With PET-OMat-S (machine-learned potential), we obtain for the neutral silicon self-interstitial in CdZnSiO4 [I212121, #24] (28-site supercell, all Δμ = 0 relative to the elemental phases) a defect formation energy of 2.80 eV. With DFT-LDA, we obtain for chalcopyrite CdGeAs2(1 1 0) (t_film = 4.2 Å) a calculated band gap of 0.92 eV. In the lab, bulk CdGeAs2 (I-42d) shows a band gap of 0.53 eV. With RPBE, we obtain for N substituting for Si (next to 1 C) in Si7C [P-43m] (1 in 28) (remark: doubtful: it includes the strain energy of another functional's geometry) a substitution energy of -0.85 eV. With DFT (PBE), we obtain for SrPbO3 [Cmcm, #63] an energy of formation of -1.70 eV/atom. Experimentally, SrPbO3 (Pnma) has a formation enthalpy of -949.4 kJ/mol, or -1.968 eV/atom (powder, 298.15 K, isoperibol solution calorimetry in 6M HCl). With DFT (PBEsol), we obtain for CdMgZn2O4 [Amm2] a mean electron mass of 0.17 m_e. Calculations on a free-standing 2D crystal of InSb3Se3TeS2 with DFT (PBEsol) (remark: doubtful) yield an ionization energy of 5.34 eV. With DFT (PBE), we obtain for Ca substituting for In in a sheet of BiInSe3 (under -0.8% of biaxial strain in its plane, 1 in 7) a lattice constant a of 4.068 Å, a height between the outermost atoms of 6.897 Å, a mean distance from the doped site to its 6 nearest neighbours of 2.951 Å and a change in area per atom of 0.000 %. With DFT (r2SCAN), we obtain for strontium replacing lanthanum in LaY3Se4 [Pm-3m, #221] (with 12.5% strontium) a lattice constant a of 5.859 Å, a mean distance from the doped site to its 6 nearest neighbours of 2.915 Å and a change in volume per atom of 0.150 %. Calculations on ZrTi2FeNi2(0 1 0) [P21/m, #11] (t_film = 6.2 Å) with DFT (PBE) (remark: doubtful) yield a work function of 3.84 eV. Calculations on bromine replacing sulfur (next to 5 Pb and 1 Sn) in Pb5SnS3Se3 [P1, #1] (1 in every 6 substituted) with SCAN (remark: doubtful: it includes the strain energy of another functional's geometry) yield a substitution energy of 0.20 eV. Calculations on SrAgSeF(1 0 0) [P4/nmm, #129] (t_film = 8.4 Å) with DFT (PBE) yield a calculated band gap of 0.78 eV. Calculations on In [Fm-3m] with DFT (PBE) yield a volume of 27.1 Å³/atom. As measured, In (I4/mmm) has a volume of 26.14 Å³/atom (diffraction). Calculations on rock-salt BaTe(1 1 0) [Fm-3m, #225] (t_film = 4.9 Å) with DFT (PBE) yield an ionization energy of 4.11 eV. In the lab, BaTe (cubic, Fm-3m) shows an ionisation energy of 4.8 eV (298 K, photoelectric threshold). With DFT (r2SCAN), we obtain for CaPbHf2O6 [Pmm2, #25] (remark: doubtful: it includes the strain energy of another functional's geometry) an energy of formation of -3.24 eV/atom. Calculations on WN2(11-20) [P-6m2, #187] (t_film = 4.3 Å) with DFT-LDA (remark: doubtful: it includes the strain energy of another functional's geometry) yield a surface energy of 3.94 J/m2. Calculations on NaLaO2(11-20) [R-3m, #166] (t_film = 7.3 Å) with DFT-LDA yield a calculated smallest direct gap of 2.548 eV.